First-principles data

When an aluminum substitutional on silicon (AlSi) (site 4 of 5) in GeSi₅N₈ (Pm) (doped with 10% aluminum) is calculated with HSEsol (remark: doubtful), the total magnetization of the cell is 0.996 μB.
When a lead substitutional on scandium (PbSc) (site 1 of 2) in Sc₃In₂N₅ (C2/m) (1 in every 9 substituted) is calculated with PET-MAD-S 1.6 (machine-learned potential), the substitution energy is 6.8 eV.
When the (100) face of ZrO₂ (Pca2₁) (film thickness 10.6 Å) is calculated with RPBE (remark: doubtful: it includes the strain energy of another functional's geometry), the surface energy per unit area is 0.9 J m⁻². When ZrO2 (phase not stated) is measured, the mean surface energy is 0.6 J/m².
We ran GGA-PBEsol on Ta₂NbSi₆ (C222) and found that its average volume per atom is 14 Å³/atom.
We ran GGA-PBEsol on HfPdSi (Pnma) and found that its lattice parameter a is 6.531 Å, its b-axis lattice constant is 3.842 Å and its cell length c is 7.523 Å. In experiments on it, a = 6.57, b = 3.874, c = 7.565 Å (diffraction, on the paper's own axes).
When Ga₄AlPAs₄ (Imm2) is calculated with GGA-PBEsol (remark: doubtful), the static k value is 14.
We ran GGA-PBEsol on the (001) face of α-cristobalite GeO₂ (film thickness 5.4 Å) and found that its CBM depth below vacuum is 6.0 eV.
When the (110) face of cubic ZnS (film thickness 13.3 Å) is calculated with LDA, the VBM depth below vacuum is 6.0 eV. In experiments on it, the ionisation energy is 7.5 eV ((110) face, photoemission).
We ran GGA-PBEsol on the (100) face of TiGeO₄ (Cmmm) (film thickness 6.4 Å) and found that its calculated minimum vertical band gap is 2.626 eV.
We ran r²SCAN on a (11-20) film of BaSn5 (about 8 Å thick, with Pb for the outermost Sn) (remark: doubtful) and found that its DOS within ~0.2 eV of EF is 0.514 states/eV per atom.
We ran SevenNet-0 (machine-learned potential) on Cs₃KPb₂O₆ (Pm) and found that its formation enthalpy is -1.2 eV/atom.
When a (010) slab of LiBC₅ (thickness ≈ 12 Å, indexed as {10-10} in the underlying hexagonal cell) is calculated with GGA-PBE, the lattice parameter a is 3.848 Å, the b-axis lattice constant is 4.425 Å, the average nearest-neighbor distance is 1.528 Å and the thickness d from the bottommost to the topmost atom is 10.26 Å.
When ScIn₂GaO₆ (R3) is calculated with rSCAN (remark: doubtful: it includes the strain energy of another functional's geometry), the mixing energy relative to ScIn₃O₆ and ScGa₃O₆ in the R3 structure is 13.41 meV per atom.
When a freestanding sheet of ScBiSSeTe is calculated with GGA-PBE (remark: doubtful), the VBM depth below vacuum is 5.5 eV.
When MoRuN2 (P63/mmc) is calculated with GGA-PBE, the DOS within ~0.2 eV of EF is 0.762 states/eV per atom.
When a nickel substitutional on copper (NiCu) in B2 PdCu (1 in every 16 substituted) is calculated with PET-OMat-S (machine-learned potential), the substitution energy is 0.4 eV.
We ran GGA-PBE on BaNaCuO₂ (C2/c) (remark: doubtful) and found that its mh* (harmonic average over directions) is 4.342 mₑ.
When a neutral gallium-on-indium antisite (GaIn) (site 1 of 2) in In₂GaAlO₆ (R3) (40-atom host supercell) is calculated with HSE06@PBE, the calculated largest Eg near the Fermi energy is 3.471 eV and the calculated energy gap between occupied and unoccupied states is 3.471 eV.
We ran RPBE+D3 on B4 ZnO (remark: doubtful: it includes the strain energy of another functional's geometry) and found that its formation enthalpy is -1.4 eV/atom. In experiments on ZnO (P63mc), the formation enthalpy is -350.5 kJ/mol, or -1.816 eV/atom (hexagonal, 298 K).
When a freestanding sheet of PtSiSe₂TeS (Cm) (thickness of 2 layers) is calculated with GGA-PBE (remark: doubtful), the VBM depth below vacuum is 5.7 eV.
When a (111) slab of Ni (about 12 Å thick, with palladium in place of the outermost nickel) is calculated with GGA-PBEsol, the E_vac − EF is 5.3 eV.
When the (0001) surface of PbTi3 (P63/mmc) (4.7 Å film) is calculated with rSCAN (remark: doubtful: it includes the strain energy of another functional's geometry), the surface energy per unit area is 1.4 J m⁻².
We ran r²SCAN on baddeleyite-type HfO₂ and found that its calculated minimum vertical band gap is 4.667 eV. As measured, HfO2 (P21/c) has a smallest direct gap of 5.61 eV (monoclinic, powder, 300 K, diffuse reflectance).
When a tin substitutional on gallium (SnGa) in InGaSe₂ (P6₃mc) (1-in-8 doping, with -1.5% equibiaxial strain parallel to (0001)) is calculated with SevenNet-l3i5+D3(BJ) (machine-learned potential), the substitution energy is 0.4 eV.